- triclinic NaB₂AsO₆ [P1, No. 1]: r2SCAN cell volume per atom 11 Å^3/atom
- rhombohedral RbLiCd₃S₄ [R3m, No. 160]: r2SCAN cell volume per atom 25 Å^3/atom
- Hf4Os5Sn [R-3m]: r2SCAN cell volume per atom 17 Å^3/atom
- monoclinic Ac₂CuTcO₆ [P2₁/c, No. 14]: r2SCAN+rVV10 cell volume per atom 13 Å^3/atom
- tetragonal Sr₃MnFeO₇ [I4mm, No. 107]: r2SCAN cell volume per atom 12 Å^3/atom
- RaSrHf2O6 [Cmmm]: r2SCAN cell volume per atom 14 Å^3/atom
- hexagonal Ba₂Sn [P6₃/mmc, No. 194]: r2SCAN cell volume per atom 42 Å^3/atom
- monoclinic V₂MoO₈ [C2/m, No. 12]: r2SCAN cell volume per atom 12 Å^3/atom [expt.: V2MoO8 (Cmm2): volume 13.18 Å³/atom (diffraction)]